Computed values

crystal & symmetry & system & theory & remark & result & experiment \\
\hline
hexagonal VN & P6$_3$/mmc & - & PET-OMAD-S (machine-learned potential) & - & cell volume per atom 8.4 Å3/atom & VN (Fm-3m): volume = 8.77 Å³/atom (diffraction) \\
Hf2CSi & R-3m & -2% biaxial strain in the (0001) plane & SevenNet-0 (machine-learned potential) & - & ΔE vs. the undeformed cell 8.940 meV/atom; mean in-plane normal stress in the tension-positive convention -4.588 GPa & - \\
Co10NiAg & P3m1 & - & GGA-PBE & - & net spin moment 1.45 μB per atom & - \\
trigonal In$_3$AlGa$_2$P$_6$ & P31m & (0001)-plane biaxial strain: +2% & r2SCAN+D3(BJ) & - & minimum optical phonon frequency ω$_{min}$ at the Γ point (imaginary modes negative) 68.55 cm^-1 & - \\
orthorhombic TlBiI$_4$ & Cmmm & - & GLLB-SC & - & electron effective mass m* 0.35 m0 & - \\
orthorhombic ordered Zr$_{0.25}$Ti$_{0.75}$Si & Pmmm & - & LAK & doubtful: it includes the strain energy of another functional's geometry & formation energy -0.39 eV atom⁻¹ & - \\
w-BN & P6$_3$mc & - & GW (G0W0 from PBEsol) & - & computed E$_g$ 6.72 eV & BN (hexagonal, P63/mmc): band gap = 5.9 eV \\
AgSe & Pnma & - & HSE06@PBE & - & computed E$_g$ 1.00 eV & - \\
rhombohedral LiNbO$_3$ & R3c & - & HSE06@PBE & - & computed E$_g$ 5.47 eV & band gap = 4.0 eV (approximate) \\
GaBN2 & P-6m2 & - & SevenNet-l3i5 (machine-learned potential) & doubtful: it includes the strain energy of another functional's geometry & formation energy 0.05 eV atom⁻¹ & - \\
monoclinic AlNbO4 & C2/m & +0.5% uniaxial strain along [100] & PET-OMat-S+D3(BJ) (machine-learned potential) & - & ΔE vs. the undeformed cell 0.210 meV/atom; longitudinal stress in uniaxial tension (+) or compression (−) 1.116 GPa & - \\
monoclinic Si$_8$C$_7$Ge & Pm & (100)-plane biaxial strain: -1% & GGA-PBE & - & cell volume per atom 11.4 Å3/atom & - \\
monoclinic BiSbSe$_3$ & Cc & (100)-plane biaxial strain: -2% & PET-OMAD-S (machine-learned potential) & doubtful: it relaxed to a cell whose proportions differ from the given one's by over 8% & ΔE vs. the undeformed cell 4.113 meV/atom; mean in-plane normal stress in the tension-positive convention -1.266 GPa & - \\
tetragonal Li$_3$PS$_4$ & I$\bar{4}$2m & - & PET-OMat-S (machine-learned potential) & - & cell volume per atom 19.8 Å3/atom & - \\
wurtzite ZnS & P63mc & -2.4% biaxial strain in the (11-20) plane & GGA-PBE & - & static k value 8.9 & unstrained ZnS (phase not stated): static permittivity = 8.4 \\
ZrPtSe$_4$ & - & sheet & HSE06 hybrid DFT & - & ionization potential (IP) 5.59 eV & - \\
cubic IrAu & Pm$\bar{3}$m & - & SCAN & - & computed E$_g$ 0.00 eV & - \\
cubic RuGe & Pm$\bar{3}$m & - & GGA-PBE & - & isotropic aggregate V$_P$ 5.461 km s⁻¹; isotropic aggregate V$_S$ 2.638 km s⁻¹; θ$_D$ from elastic constants 366.5 K & - \\
cubic Ti$_4$C$_3$N & Pm$\bar{3}$m & - & MACE-MPA-0 (machine-learned potential) & - & Hill-averaged shear modulus G$_H$ 209.8 GPa; VRH Young's modulus 506.9 GPa; C11 610.6 GPa; C12 128.7 GPa; C44 191.3 GPa; VRH Poisson's ratio 0.208 & - \\
trigonal ordered W$_{0.75}$Mo$_{0.25}$Se$_{1.25}$Te$_{0.75}$ & P3m1 & +1.5% shear deformation between [11$\bar{2}$0] and [0001] & rev-vdW-DF2 & - & computed E$_g$ 0.60 eV & - \\
cubic Sc$_3$NbN$_4$ & Pm$\bar{3}$m & - & r2SCAN meta-GGA & - & minimum optical phonon frequency ω$_{min}$ at the Γ point (imaginary modes negative) 223.8 cm^-1 & - \\
tetragonal ordered Hf$_{0.75}$Zr$_{0.25}$O$_2$ & P$\bar{4}$2m & (001) in-plane biaxial strain of +2.4%, no out-of-plane cell relaxation & HSE06@PBE & - & computed smallest valence-to-conduction band gap at the same k-point 6.096 eV & - \\
AlB2-type ScB$_2$ & - & [11$\bar{2}$0] axis strained uniaxially by +1% & SevenNet-l3i5 (machine-learned potential) & - & minimum optical phonon frequency ω$_{min}$ at the Γ point (imaginary modes negative) 346.8 cm^-1 & - \\
trigonal Zn$_2$SeO & P3m1 & - & GGA-PBE & - & cell volume per atom 17.6 Å3/atom & - \\